First-principles data

PBEsol predicts that FeSn8 (P-62m) (remark: without LO-TO splitting) has a top zone-centre optical mode of 205 cm^-1.
PET-OMat-S (machine-learned potential) predicts that Al2CoFeMn2Pt2 (P-4m2) (remark: without LO-TO splitting) has a top zone-centre optical mode of 341 cm^-1.
r²SCAN+rVV10 predicts that InSnCrF6 (P3) (remark: doubtful; without LO-TO splitting) has a top zone-centre optical mode of 543 cm^-1.
MACE-MPA-0 (machine-learned potential) gives NTiZr2 (Immm) (remark: without LO-TO splitting) a top zone-centre optical mode of 513 cm^-1.
MACE-MPA-0+D3(BJ) (machine-learned potential) gives CS2 (carbon bisulfide) (Pnma) (under 1.5 GPa) (remark: doubtful: it relaxed to a cell whose proportions differ from the given one's by over 8%; without LO-TO splitting) a top zone-centre optical mode of 1542 cm^-1. Experimentally, CS2 (Cmce) at ambient pressure has a highest zone-centre phonon of 1530 cm⁻¹ (ATR infrared).
MACE-MPA-0 (machine-learned potential) gives PtPd5 (C2/m) (remark: without LO-TO splitting) a top zone-centre optical mode of 207 cm^-1.
PET-OMat-S (machine-learned potential) predicts that CdCsFeH6Rb (P3m1) (remark: without LO-TO splitting) has a top zone-centre optical mode of 1642 cm^-1.
PET-OMat-S (machine-learned potential) predicts that Cu2IrMo2Pt3 (Pmm2) (remark: without LO-TO splitting) has a top zone-centre optical mode of 226 cm^-1.
PET-OMat-S (machine-learned potential) gives CuNb7 (I4/mmm) (remark: without LO-TO splitting) a top zone-centre optical mode of 218 cm^-1.
r²SCAN+D3(BJ) gives C6H2F4 (tetrafluorobenzene) (P21/c) (remark: without LO-TO splitting) a top zone-centre optical mode of 3233 cm^-1.
MACE-MPA-0 (machine-learned potential) gives AsInMn2Pd4 (R-3m) (remark: without LO-TO splitting) a top zone-centre optical mode of 172 cm^-1.
vdW-DF2 gives trigonal Se (P3121) (+4.5% uniaxial strain along [11-20], other dimensions held) (remark: without LO-TO splitting) a top zone-centre optical mode of 193 cm^-1. As measured, unstrained Se (trigonal, P3121) has a highest zone-centre phonon of 237 cm⁻¹ (A1 Raman).
PBEsol predicts that Al3As2P (I-4m2) (remark: without LO-TO splitting) has a top zone-centre optical mode of 423 cm^-1.
r2SCAN gives PdTe (Fm-3m) (+1% biaxial strain in the (001) plane) (remark: without LO-TO splitting) a top zone-centre optical mode of 144 cm^-1.
PBEsol gives Ga2PbSe2Te2 (Cccm) (remark: without LO-TO splitting) a top zone-centre optical mode of 257 cm^-1.
SevenNet-l3i5 (machine-learned potential) predicts that ILiO2Sr2 (R-3m) (remark: without LO-TO splitting) has a top zone-centre optical mode of 828 cm^-1.
EAM (force field) gives Al5AuNi2 (P2) (remark: without LO-TO splitting) a top zone-centre optical mode of 311 cm^-1.
MACE-MPA-0 (machine-learned potential) gives Co2CuNb (I4/mmm) (remark: without LO-TO splitting) a top zone-centre optical mode of 238 cm^-1.
PET-OMat-S (machine-learned potential) predicts that CdPt6Ti (P4/mmm) (remark: without LO-TO splitting) has a top zone-centre optical mode of 224 cm^-1.
PET-MAD-S 1.6 (machine-learned potential) predicts that Cu5Pt3 (Cmmm) (remark: without LO-TO splitting) has a top zone-centre optical mode of 233 cm^-1.
PET-OMAD-S (machine-learned potential) gives AuSnZr (P-6m2) (remark: without LO-TO splitting) a top zone-centre optical mode of 194 cm^-1.
EAM (force field) gives Co5NiPd4 (P3m1) (remark: without LO-TO splitting) a top zone-centre optical mode of 291 cm^-1.
r2SCAN gives Mg5Sr (P6/mmm) (remark: without LO-TO splitting) a top zone-centre optical mode of 281 cm^-1.
r2SCAN predicts that Cs2IrKO6 (Fm-3m) (remark: without LO-TO splitting) has a top zone-centre optical mode of 775 cm^-1.
PBEsol gives In2O6Pb3 (I4/mmm) (remark: without LO-TO splitting) a top zone-centre optical mode of 586 cm^-1.
optB88-vdW gives ordered Cs0.5Rb0.5Br0.5I0.5 (P4/mmm) (-1% axial strain in the [100] direction) (remark: without LO-TO splitting) a top zone-centre optical mode of 100 cm^-1.
PBEsol gives Pt2TiW (Cmmm) (remark: without LO-TO splitting) a top zone-centre optical mode of 264 cm^-1.
PET-OMat-S (machine-learned potential) gives Co3SnZn2 (P-3m1) (remark: without LO-TO splitting) a top zone-centre optical mode of 252 cm^-1.
PET-OMAD-S (machine-learned potential) predicts that ordered Hg0.5Zn0.5S (R3m) (remark: without LO-TO splitting) has a top zone-centre optical mode of 323 cm^-1.
LDA predicts that Br2ClTl3 (P-3m1) (remark: without LO-TO splitting) has a top zone-centre optical mode of 146 cm^-1.
PBEsol gives MnCo4Al2Cd (Pmmm) (remark: without LO-TO splitting) a top zone-centre optical mode of 346 cm^-1.
PET-OMat-S+D3(BJ) (machine-learned potential) predicts that C8H6F3NO (P-1) (remark: without LO-TO splitting) has a top zone-centre optical mode of 3358 cm^-1.